DFT results

Calculations on NbMo2CN2 (P3m1) (+4.5% [0001]/[11-20] shear strain) with DFT-PBE yield a density of states N(E) averaged over approximately E_F ± 0.2 eV of 0.322 states/eV per atom, an elastic strain energy of 11.54 meV per atom and a shear stress of 7.848 GPa. With Stillinger-Weber (force field), we obtain for hexagonal CdTe (+1% (0001) biaxial strain) an elastic strain energy of 1.695 meV per atom and a half-trace of the in-plane stress tensor (compression negative) of 0.791 GPa. Calculations on B3PSb2 (P3m1) (-1% (0001) biaxial strain) with DFT-PBEsol yield a direction-averaged hole mass m_h (harmonic mean) of 0.238 m₀, an elastic strain energy of 3.050 meV per atom and a half-trace of the in-plane stress tensor (compression negative) of -3.096 GPa. With PET-OMat-S (machine-learned potential), we obtain for MnPt2Al (Fm-3m) a volume per atom of 14.8 Å³ per atom. Calculations on Cs2CdS2O6 (R-3m) (at p = 1.5 GPa) with HSE06@PBE yield a calculated minimum vertical band gap of 5.271 eV. Calculations on InGaS2 (P6_3mc) (+3% (0001) biaxial strain, out-of-plane dimension fixed) with PET-MAD-S 1.6+D3(BJ) (machine-learned potential) yield an elastic strain energy of 15.25 meV per atom and a half-trace of the in-plane stress tensor (compression negative) of 3.169 GPa. Calculations on melilite-type Ba2ZnGe2O7 with DFT-r2SCAN yield an electron effective mass m* of 0.39 m₀. Calculations on Ba2ZrTiO6 (P4/mmm) (-1% uniaxial deformation along [001]) with PET-MAD-S 1.6+D3(BJ) (machine-learned potential) yield an elastic strain energy of 1.224 meV per atom and a uniaxial stress (+ tensile, − compressive) of -2.912 GPa. With MACE-MPA-0 (machine-learned potential), we obtain for HfZrGe2O8 (Pmmm) a G_VRH of 93.31 GPa and a modulus of elasticity (Hill average) of 240.4 GPa. Calculations on SiGe (Pmma) with rSCAN (remark: without LO-TO splitting) yield a maximum zone-center phonon frequency (no LO-TO splitting) of 486 cm-1. Experiment gives Si0.5Ge0.5 (diamond-type random alloy, Fd-3m) a highest zone-centre phonon of 490 cm⁻¹ (film, 300 K, Raman scattering). Calculations on AgMg (R-3m) with DFT-PBE yield a formation enthalpy of -0.13 eV/atom. In the lab, AgMg (Pm-3m) shows a formation enthalpy of -9.2 kcal/mol (298 K). With DFT-PBEsol, we obtain for a 2D sheet of ZrSe2 a calculated minimum vertical band gap of 1.051 eV. With DFT-PBE, we obtain for SiO2 (P6_222) a lattice constant a of 5.107 Å, a unit cell dimension c of 5.588 Å, a ρ_calc of 2.371 g/cc, a mean nearest-neighbour (NN) spacing of 1.623 Å, a minimum first-shell distance around O of 1.623 Å and a d_max from O to its first coordination shell of 1.623 Å. Experiment gives it a = 5, c = 5.46 Å (β-quartz) and a density of 2.53 g/cm³ (β-quartz, high-temperature phase). With PW91, we obtain for a 2D sheet of SnBiSbTe4 an electron effective mass m* of 0.10 m₀. Calculations on HfZrCl8 (P2) (+0.75% [100]/[010] shear strain) with HSE06@PBE yield a calculated band gap of 5.21 eV. With DFT-PBEsol, we obtain for InAlGa2As2Sb2 (Pm) a volume per atom of 27.0 Å³ per atom.